Calculated properties

Within PBEsol+U, tetragonal MgTiO3 (magnesium titanate) (space group P4mm, tetragonal) (remark: doubtful) is found to have a hole eff. mass (directional harmonic avg.) of 1.633 m₀.
YInAl2O6 (space group P-3m1) was studied in PBEsol, where its calculated minimum direct energy gap equals 2.952 eV.
When unstrained TiPtSn (F-43m) is measured, the volume is 19.48 Å³/atom (diffraction). half-Heusler TiPtSn (-1.5% equibiaxial strain in (001)) was studied in CHGNet 0.3.0 (machine-learned potential), where its mean atomic volume equals 20 Å^3/atom.
orthorhombic BaPbZr2O6 (space group Pmm2, orthorhombic) (+3% biaxial strain parallel to (001), zero out-of-plane strain) was studied in HSE06@PBE, where its calculated minimum direct energy gap equals 4.647 eV.
Within GFN1-xTB (tight binding), orthorhombic In3P2As (space group Pmm2, orthorhombic) (+2% equibiaxial strain in (001)) is found to have a mean atomic volume of 27 Å^3/atom.
Within PBE, orthorhombic KBiHf2O6 (space group Amm2, orthorhombic) (+1.6% equibiaxial strain in (001)) is found to have a unit cell dimension a of 8.436 Å, a b-axis lattice constant of 5.905 Å, a lattice constant c of 5.891 Å, a density of 7.934 g/cc, a mean nearest-neighbour (NN) spacing of 2.158 Å and a shortest center-to-vertex distance in the Bi coordination polyhedron of 2.168 Å.
Within PBE, orthorhombic ordered AlAs0.5Sb0.5 (space group Pmn21, orthorhombic) (uniaxial strain ∥ [010]: -4.5%, transverse dimensions constant) is found to have an electron band mass of 0.33 m₀.
orthorhombic FeSbO4 (iron antimonate) (space group Cmmm, orthorhombic) (uniaxial [010] strain of +2.4%) was studied in r2SCAN, where its maximum distance from Sb to its first-shell neighbors equals 2.013 Å and its mean transverse normal strain equals -0.318 %.
Within WC, tetragonal Fe4Co5Ni (space group P4/mmm, tetragonal) is found to have a density of electronic states g(E) within roughly 0.2 eV on either side of the Fermi level of 0.885 states/eV per atom, a spin polarisation of the electronic states near the Fermi level of -66.37 % and a maximum atom-resolved spin moment of 2.788 μB.
Within r2SCAN, hexagonal InAlO3 (space group P63/mmc, hexagonal) (uniaxial [0001] strain of -1%) is found to have an ε∞ (isotropic average) of 3.629, a directionally averaged long-wavelength refractive index of 1.905 and a ne − no of -0.066.
δ-MoN (space group P63mc) (-2.4% biaxial strain in the (0001) plane) was studied in SevenNet-l3i5 (machine-learned potential), where its strain energy equals 17.63 meV per atom and its avg. in-plane stress (+ = tension) equals -12.40 GPa.
Experimentally, Zr2Ni (I4/mcm) has a volume of 18.47 Å³/atom (diffraction). Within LDA, C16 Zr2Ni (space group I4/mcm, tetragonal) is found to have a mean atomic volume of 17 Å^3/atom.
orthorhombic RbY2CuS4 (space group Cmcm, orthorhombic) was studied in r2SCAN+rVV10, where its electron band mass equals 0.67 m₀.
rhombohedral ordered Si0.5Ge0.3Sn0.2 (space group R3m, rhombohedral) (P = 1 GPa) was studied in PBEsol, where its mean atomic volume equals 23 Å^3/atom.
Within r2SCAN, B33 ZrNi (space group Cmcm) (-2.4% biaxial strain in the (001) plane, other dimensions held) is found to have a density of electronic states g(E) within roughly 0.2 eV on either side of the Fermi level of 0.550 states/eV per atom, an average Fermi velocity of 3.526 10⁵ m/s, a strain energy of 19.96 meV per atom and an avg. in-plane stress (+ = tension) of -8.281 GPa.
When unstrained Ge2Sb2Te5 (hexagonal, P-3m1) is measured, the optical gap is 0.5 eV. hexagonal GST (space group P-3m1, trigonal) (-2.4% biaxial strain parallel to (0001), zero out-of-plane strain) was studied in HSE06@PBE, where its calculated band gap equals 0.4 eV.
gamma′-Pt3Al (-1.6% equibiaxial strain in (001)) was studied in PET-OMat-S (machine-learned potential), where its mean atomic volume equals 15 Å^3/atom.
wurtzite indium phosphide (uniaxial [1-100] strain of +1.6%) was studied in PBEsol, where its mean transverse normal strain equals -0.432 %.
Within PET-MAD-S 1.6 (machine-learned potential), Nb3N2 (space group R-3m) (+2% biaxial strain in the (0001) plane) is found to have a mean atomic volume of 13 Å^3/atom.
Within PBE, Fe6Co5Ni (space group Cmmm) (+1% biaxial strain in the (100) plane) is found to have a maximum distance from Ni to its first-shell neighbors of 2.479 Å and a strain component in the direction normal to (100) of -1.243 %.
Within GFN1-xTB (tight binding), monoclinic ordered Ge0.125Si0.875C (space group Pm, monoclinic) (using the SnSi7C8 cell parameters) is found to have a hole eff. mass (directional harmonic avg.) of 1.053 m₀.
A two-dimensional structure of VSSe was studied in MS2, where its maximum atom-resolved spin moment equals 1.017 μB.
In the lab, MgSiO3 (Pnma) shows a = 4.932, b = 6.899, c = 4.775 Å (diffraction, on the paper's own axes). In the lab, unstrained MgSiO3 (bridgmanite, GdFeO3-type perovskite, Pnma) shows a density of 4.1 g/cm³. Within PBEsol, bridgmanite (magnesium metasilicate) (uniaxial [100] strain of +1.5%) is found to have a unit cell dimension a of 5.018 Å, a b-axis lattice constant of 6.890 Å, a lattice constant c of 4.775 Å, a density of 4.038 g/cc, a mean nearest-neighbour (NN) spacing of 1.847 Å and a shortest center-to-vertex distance in the Si coordination polyhedron of 1.802 Å.
wurtzite indium antimonide was studied in LDA, where its frequency of the lowest Γ-point optical mode (negative values denote imaginary frequencies) equals 29.15 1/cm.
Within PET-OMat-S (machine-learned potential), rhombohedral CdCoC2S6 (space group R-3, rhombohedral) is found to have a bulk modulus B0 of 57 GPa.
Within LDA, orthorhombic S (sulfur) (space group Pbam, orthorhombic) (uniaxial [001] strain of +1%) (remark: doubtful) is found to have a strain energy of 1.634 meV per atom.
In8Se7S (space group P3m1) was studied in MACE-MPA-0+D3(BJ) (machine-learned potential), where its mean atomic volume equals 30 Å^3/atom.
Within PBEsol, trigonal GaAlNAs (space group P3m1, trigonal) (using the GaAlNP cell parameters) is found to have a mean nearest-neighbour (NN) spacing of 2.046 Å and an average As-site bond length (4 nearest neighbors) of 2.315 Å.
Within PBEsol, B2 AuZn (+2% equibiaxial strain in (001)) is found to have a frequency of the lowest Γ-point optical mode (negative values denote imaginary frequencies) of 135.6 1/cm.
tetragonal BaSrHf2O6 (space group P4/mmm, tetragonal) (uniaxial [110] strain of -1%) was studied in PBE, where its strain energy equals 1.123 meV per atom and its σ (uniaxial, tension positive) equals -2.378 GPa.
Within PET-OMat-S (machine-learned potential), trigonal Ta2NbVGe2 (space group P3m1, trigonal) is found to have a ΔHf of 0.1 eV per atom.
TiV3O8 (space group Pmm2) was studied in r2SCAN (remark: doubtful: it includes the strain energy of another functional's geometry), where its ΔHf equals -2.8 eV per atom.